[DFT-HSE06] PbSnSSe (P21/m): E_f = -0.48 eV per atom
[DFT-HSE06] Al2BP3 (P3m1, no. 156), at 6 GPa: calculated energy gap = 1.62 eV
[DFT-HSE06] Mg6SeTe5 (R3, no. 146), +1% biaxial strain in the (10-10) plane: calculated energy gap = 3.05 eV
[DFT-r2SCAN] YPt3P (P4mm): unit cell dimension a = 3.977 Å, lattice constant c = 5.485 Å, ρ_calc = 13.50 g/cm3, mean distance to the closest neighbouring atom = 2.428 Å, shortest Pt nearest-neighbour distance = 2.232 Å, longest Pt–neighbour distance in the first coordination sphere = 2.365 Å
[DFT-PBEsol] ZrTiPSe2 (P2/m, no. 10): N(E) within ~0.4 eV of EF = 0.397 states/eV per atom
[DFT (LDA)] ScCoFeGe2 (I-4m2, no. 119), -2.25% biaxial strain in the (001) plane, other dimensions held: N(E) within ~0.2 eV of EF = 0.677 states/eV per atom, elastic strain energy = 17.66 meV per atom, avg. in-plane stress (+ = tension) = -8.756 GPa
[GFN1-xTB (tight binding)] rocksalt lead(II) telluride (Fm-3m, no. 225), +3.6% uniaxial strain along [111], other dimensions held: elastic strain energy = 14.06 meV per atom, σ (uniaxial, tension positive) = 4.082 GPa
[vdW-DF] KAgGeCl6 (F-43m, no. 216): lowest zone-centre optic mode frequency (negative when imaginary) = -87.78 cm⁻¹
[r2SCAN+D3(BJ)] In3AlP3Sb (R3m, no. 160): effective mass of electrons = 0.12 m_e
[DFT-r2SCAN] PdPt2Bi2 (R-3m, no. 166), -1% biaxial strain in the (0001) plane: unit cell dimension a = 4.157 Å, lattice constant c = 21.24 Å, ρ_calc = 14.33 g/cm3, mean distance to the closest neighbouring atom = 2.752 Å, shortest Bi nearest-neighbour distance = 2.724 Å, longest Bi–neighbour distance in the first coordination sphere = 2.872 Å
[HISS] NaInGa2S4 (I4/m, no. 87): bulk modulus B = 34 GPa
[DFT-HSE06] FrK3F4 (Cmmm): E_f = -2.70 eV per atom
[DFT-r2SCAN] Mg3HgTe4 (Pm, no. 6): mean distance between the magnesium site and the 4 closest atoms = 2.800 Å
[DFT-r2SCAN] K2NaH2F (Cm, no. 8), -1.2% biaxial strain in the (001) plane: longest K–neighbour distance in the first coordination sphere = 2.804 Å, out-of-plane strain normal to (001) = 0.744 %
[optB88-vdW] LaScGa2 (P4/mmm), -1% uniaxial strain along [001]: average volume per atom = 22.6 Å³ per atom
[SCAN+rVV10] In2Te (R-3m), at 6 GPa: N(E) within ~0.2 eV of EF = 0.315 states/eV per atom
[MACE-MPA-0 (machine-learned potential)] In3BN3P (P3m1, no. 156), +1% biaxial strain in the (11-20) plane: average volume per atom = 15.6 Å³ per atom
[HSE06+D3] SeP2O6F2 (P-3): average volume per atom = 13.1 Å³ per atom
[r2SCAN+SOC] MgPt2Ni (Cmmm, no. 65), +6.75% shear strain between [010] and [100]: net spin moment = 0.26 Bohr magnetons per atom
[r2SCAN+SOC] fct iron platinum, +3% uniaxial strain along [100]: net spin moment = 1.80 Bohr magnetons per atom [expt.: unstrained FePt (P4/mmm): net moment 1.7 μB/atom]
[DFT (LDA)] Ti2AgH2 (I4/mmm, no. 139): E_f = -0.39 eV per atom
[MACE-MPA-0 (machine-learned potential)] BaSrZnB2O6 (Cm): isotropic shear modulus μ (Hill approximation) = 35.00 GPa, isotropic Young's modulus in the Voigt–Reuss–Hill (VRH) scheme = 89.51 GPa, Poisson's ratio (Hill) = 0.279, longitudinal sound velocity vl (polycrystalline) = 4.891 km/s, transverse acoustic velocity vT in polycrystalline form = 2.709 km/s, θD from elastic constants = 383.0 K
[evGW@r2SCAN] magnesium zirconate (R-3c, no. 167): calculated min. direct gap = 6.591 eV
[PET-OMat-S (machine-learned potential)] Mg2La3Ga (Cmmm, no. 65) (remark: without LO-TO splitting): highest optical phonon frequency at Γ = 200 cm⁻¹
[optB86b-vdW] scandium oxyorthosilicate (Cmc2_1, no. 36) (remark: doubtful: it includes the strain energy of another functional's geometry): E_f = -3.41 eV per atom
[SevenNet-l3i5 (machine-learned potential)] Mg2ZnCdTe4 (Pm, no. 6), -1.2% biaxial strain in the (001) plane: elastic strain energy = 1.641 meV per atom, avg. in-plane stress (+ = tension) = -0.649 GPa
[DFT-r2SCAN] HfPd2 (Fddd, no. 70): N(E) within ~0.2 eV of EF = 0.265 states/eV per atom, direction-averaged Drude plasma frequency = 3.047 eV, orientation-averaged ρλ product = 32.23 10⁻¹⁶ Ω m²
[RPA@r2SCAN] BiS2 (P-1) (remark: doubtful: it includes the strain energy of another functional's geometry): E_f = -0.38 eV per atom
[HSE12] MnCo (Pmma, no. 51), at 4 GPa: lowest zone-centre optic mode frequency (negative when imaginary) = 165.0 cm⁻¹
[DFT-PBEsol] CaTl2Br4 (C2/m): effective mass of electrons = 0.51 m_e
[DFT-PBEsol] GeSi3 (I-42d, no. 122), -1.5% uniaxial strain along [100]: calculated energy gap = 0.24 eV
[r2SCAN+SOC] BaZn3Si (R3m, no. 160): N(E) within ~0.2 eV of EF = 0.441 states/eV per atom